Computed values

Within PBEsol, AgCd2AlS4 (space group I-42m) is found to have an average volume per atom of 23 Å3/atom. Within optB88-vdW, ilmenite cadmium metastannate (space group R-3) is found to have a theoretical bandgap of 1.2 eV. In the lab, it shows a band gap of 3.07 eV (ilmenite). Ca2LaNbO6 (space group R3) (+2% biaxial strain parallel to (0001)) was studied in LDA, where its theoretical minimum direct band gap equals 3.825 eV. Within PBEsol, BaGa2O4 (barium gallate) (space group P21) is found to have a lowest zone-center optical phonon frequency (negative if imaginary) of 49.48 1/cm, an orientationally averaged electronic relative permittivity εr,∞ of 3.511 and a direction-averaged n(0) of 1.874. Within CHGNet 0.3.0 (machine-learned potential), AgAlSe2 (silver aluminum selenide) (space group P3m1) (-0.75% uniaxial strain parallel to [1-100]) is found to have an average volume per atom of 22 Å3/atom. As measured, unstrained AgAlSe2 (I-42d) has a volume of 23.83 Å³/atom (diffraction). Within PBEsol, HfRu2P2 (space group I4/mmm) is found to have an average volume per atom of 14 Å3/atom. TaAu (space group P4/mmm) was studied in WC, where its electronic DOS in a window of about ±0.2 eV centered on the Fermi energy equals 0.699 states/eV per atom and its average electron speed at the Fermi level equals 6.135 10⁵ m/s. Y2Co2Ga (space group Immm) was studied in PBEsol, where its average volume per atom equals 18 Å3/atom.